Calculated properties

At the PET-OMat-S (machine-learned potential) level, Cd4Zn2SSe5 (#156) (remark: without LO-TO splitting) shows a maximum zone-center phonon frequency (no LO-TO splitting) of 292 cm-1.

According to DFT-PBEsol, AuMnSb (P4/nmm) (remark: not the ground state) has a density of states N(E) averaged over approximately E_F ± 0.2 eV of 0.632 states/eV per atom, an electron spin polarization in an energy window around E_F of -2.24 % and a maximum local spin moment of 3.156 μB. When AuMnSb (F-43m) is measured, the ordered moment is 4.2 μB (for Mn).

According to DFT-PBEsol, Sr2AuO2Br (R-3m) (on the lattice of Sr2AgO2Br) has a lowest ω_opt(Γ) (< 0 if imaginary) of 50.82 cm-1, a mean electronic dielectric constant ε_∞ of 4.026, an isotropically averaged refractive index n(λ → ∞) of 2.006 and an optical birefringence (extraordinary minus ordinary) of -0.012.

According to PET-MAD-S 1.6 (machine-learned potential), Ti3GaB (#221) has a volume per atom of 15 A^3/atom.

According to DFT-r2SCAN, Zn7S4Se3 (#160) has a volume per atom of 21 A^3/atom.

According to r2SCAN+D3(BJ)-ATM, IrRhPt10 (C2/m) has a computed band gap E_g of 0.0 eV.

At the B3LYP level, BaSi6N8O (#44) (at 9 GPa) shows a computed band gap E_g of 6.2 eV.

At the DFT-HSE06 level, SrVO2 (#12) shows a maximum local spin moment of 2.384 μB.

At the DFT-PBEsol level, Hf2Ta3VC4 (#5) (remark: doubtful: it relaxed to a cell whose proportions differ from the given one's by over 8%) shows an isotropic aggregate V_P of 5.709 km s⁻¹, a transverse wave speed c_T in a polycrystalline solid of 3.360 km s⁻¹ and a Debye characteristic temperature from elastic data of 470.4 K.

At the r2SCAN+D3(BJ)-ATM level, Li3Zn (#225) shows a density of states N(E) averaged over approximately E_F ± 0.2 eV of 0.421 states/eV per atom, a mean magnitude of the group velocity on the Fermi surface of 8.033 10⁵ m/s, an orientationally averaged unscreened plasma frequency of 7.072 eV and a ρ × λ (directional average) of 8.772 10⁻¹⁶ Ω m².

At the WC level, Cu3Au-type TiIr3 (-2% biaxial strain in the (111) plane) shows a density of states N(E) averaged over approximately E_F ± 0.2 eV of 0.653 states/eV per atom and a mean magnitude of the group velocity on the Fermi surface of 5.026 10⁵ m/s.

At the PET-MAD-S 1.6 (machine-learned potential) level, ordered Sc2In0.5Al0.5 (#187) (remark: without LO-TO splitting) shows a maximum zone-center phonon frequency (no LO-TO splitting) of 281 cm-1.

At the PET-OMat-S (machine-learned potential) level, MgRuSn (#47) shows a Hill shear modulus of 52.08 GPa, a VRH-averaged elastic modulus E of 131.3 GPa, a Poisson's ratio (Voigt–Reuss–Hill average) of 0.260, an isotropic aggregate V_P of 4.971 km s⁻¹, a transverse wave speed c_T in a polycrystalline solid of 2.830 km s⁻¹ and a Debye characteristic temperature from elastic data of 340.7 K.

At the DFT (LDA) level, barium silicide (#191) (+0.5% uniaxial strain along [11-20]) shows a volume per atom of 24 A^3/atom. Experimentally, unstrained BaSi2 (P6/mmm) has a volume of 26.87 Å³/atom (diffraction).

At the DFT-PBEsol level, SrCdSn2P4 (#82) (remark: without LO-TO splitting) shows a maximum zone-center phonon frequency (no LO-TO splitting) of 343 cm-1.

According to HISS, MgVO3 (#63) (-0.8% biaxial strain in the (100) plane) has a net magnetic moment μ of 0.2 μ_B/atom.

According to mBEEF, CrB-type YGe (#63) has a volume per atom of 23 A^3/atom.

According to WC, Mg2Si (Fm-3m) (+1.2% uniaxial strain along [001]) has a volume per atom of 21 A^3/atom. In the lab, unstrained Mg2Si (Fm-3m) shows a volume of 21.34 Å³/atom (diffraction).

According to r2SCAN+SOC, Sc3In (#194) (on the lattice of Ti3In) has a computed band gap E_g of 0.0 eV.

According to r2SCAN+D3(BJ), Cu2InBS4 (#82) has a computed E_g (direct) of 1.607 eV.

According to DFT-r2SCAN, magnesium aluminium oxide spinel (-1.5% uniaxial strain along [111]) has a volume per atom of 9 A^3/atom. As measured, unstrained MgAl2O4 (Fd-3m) has a volume of 9.42 Å³/atom (diffraction).

According to DFT-r2SCAN, TiWGe4 (#22) has a formation energy from the elements of -0.1 eV atom⁻¹.

At the DFT (LDA) level, Zr2As (#139) shows a density of states N(E) averaged over approximately E_F ± 0.2 eV of 0.576 states/eV per atom.

At the DFT-r2SCAN level, TaWMo2As4 (#25) shows an electron-phonon interaction constant lambda of 0.317 and an electron MFP at room temperature of 6.258 nm.